| Compound | Space group | Theory | Result | observed |
|---|---|---|---|---|
| double perovskite Ba₂InNbO₆ | - | HSE06 | theoretical direct gap Eg^dir 5.25 eV; theoretical band gap including spin-orbit coupling 5.20 eV; density 6.76 g/cm³; energy relative to competing phases -55 meV per atom | - |
| TlBiTe₂ | R3̄m | HSE06 | theoretical direct gap Eg^dir 0.76 eV; theoretical band gap including spin-orbit coupling 0.00 eV | - |
| monazite-type CaSO₄ | - | HSE06 | theoretical direct gap Eg^dir 8.21 eV | - |
| CaFe₂O₆ | P3̄1m | HSE06 | theoretical direct gap Eg^dir 2.79 eV | - |
| RbBiGeS₄ | P2₁/c | HSE06 | theoretical direct gap Eg^dir 2.90 eV; theoretical band gap including spin-orbit coupling 2.31 eV | RbBiGeS4 (monoclinic): band gap 2.23 eV |
| Tl₂CdSnTe₄ | I4̄2m | HSE06 | theoretical direct gap Eg^dir 0.93 eV; theoretical band gap including spin-orbit coupling 0.70 eV | - |
| Tl4P2O7 | P-3m1 | HSE06 | theoretical direct gap Eg^dir 3.91 eV; theoretical band gap including spin-orbit coupling 3.49 eV | - |
| 1T-ZrS₂ | P3̄m1 | r2SCAN | theoretical direct gap Eg^dir 2.00 eV | - |
| CuMgInTe₃ | C222 | HSE06 | theoretical direct gap Eg^dir 1.35 eV; theoretical band gap including spin-orbit coupling 1.12 eV | - |
| CaCdSe₂ | P4̄m2 | HSE06 | theoretical direct gap Eg^dir 2.65 eV | - |
| In₄Sb₂Se₉ | P2₁/m | HSE06+D3 | theoretical direct gap Eg^dir 1.74 eV; theoretical band gap including spin-orbit coupling 1.57 eV; density 6.11 g/cm³; energy relative to competing phases 0 meV per atom | - |
| KLaMo₂O₈ | C2/c | HSE06 | theoretical direct gap Eg^dir 4.98 eV; density 4.55 g/cm³; energy relative to competing phases 19 meV per atom | - |
| GdY₃Te₄I₄ | Cmm2 | HSE06 | theoretical direct gap Eg^dir 2.12 eV; theoretical band gap including spin-orbit coupling 1.83 eV | - |
| Na₂BeSiO₄ | Pca2₁ | HSE06 | theoretical direct gap Eg^dir 6.64 eV | - |
| CaHfO₃ | R3c | HSE06 | theoretical direct gap Eg^dir 6.43 eV; density 6.79 g/cm³; energy relative to competing phases 12 meV per atom | - |
| Mn₂GaSbO₆ | R3 | r2SCANh | theoretical direct gap Eg^dir 2.62 eV; theoretical band gap including spin-orbit coupling 2.54 eV; density 5.90 g/cm³; energy relative to competing phases 4 meV per atom | - |
| BiInS₂ | P2₁/m | HSE06 | theoretical direct gap Eg^dir 0.22 eV; theoretical band gap including spin-orbit coupling 0.00 eV | - |
| Cu₂ZnSiTeSe₃ | Cm | HSE06 | theoretical direct gap Eg^dir 1.34 eV; theoretical band gap including spin-orbit coupling 1.26 eV | - |
| Ba₃Pt₂O₇ | Cc | HSE06 | theoretical direct gap Eg^dir 0.58 eV | - |
| AgAuAl₂O₄ | P6̄m2 | HSE06 | theoretical direct gap Eg^dir 2.71 eV | - |
| AgInW₂O₈ | P2/c | HSE06 | theoretical direct gap Eg^dir 3.59 eV; theoretical band gap including spin-orbit coupling 3.43 eV | AgInW2O8 (P2/c): band gap 3.12 eV (nanostructure, UV-vis diffuse reflectance) |
| BaTiN₂ | Cmce | HSE06 | theoretical direct gap Eg^dir 2.26 eV; theoretical band gap including spin-orbit coupling 2.26 eV | - |
| rock-salt NiO | - | r2SCAN | theoretical direct gap Eg^dir 2.59 eV | NiO (R-3m): band gap 4.0 eV (powder, O K-edge x-ray emission and absorption) |
| CaVO₂ | R3̄m | HSE06 | theoretical direct gap Eg^dir 3.29 eV | - |
| Ba2Bi2O5 | P21/c | HSE06 | theoretical direct gap Eg^dir 3.10 eV; density 7.46 g/cm³; energy relative to competing phases 28 meV per atom | - |
| Ag₂CdSnSe₂S₂ | Pc | HSE06 | theoretical direct gap Eg^dir 1.32 eV | - |
| Ba₄In₂Te₂S₅ | P4/mbm | HSE06 | theoretical direct gap Eg^dir 2.96 eV; theoretical band gap including spin-orbit coupling 2.76 eV | - |
| Pb₂ZnO₂Cl₂ | C2/m | HSE06 | theoretical direct gap Eg^dir 3.64 eV | - |
| Sr₂H₃I | P3̄m1 | HSE06 | theoretical direct gap Eg^dir 3.61 eV | - |
| Bi₂Te₂S | Pnma | HSE06 | theoretical direct gap Eg^dir 0.95 eV; theoretical band gap including spin-orbit coupling 0.25 eV | Bi2Te2S (R-3m): band gap 0.22 eV (polycrystal, from the Seebeck coefficient against temperature) |
| defect chalcopyrite ZnGa₂S₄ | I4̄ | HSE06 | theoretical direct gap Eg^dir 3.54 eV; theoretical band gap including spin-orbit coupling 3.51 eV | - |
| TiGe₂O₆ | P3̄1m | HSE06 | theoretical direct gap Eg^dir 4.13 eV; theoretical band gap including spin-orbit coupling 3.74 eV | - |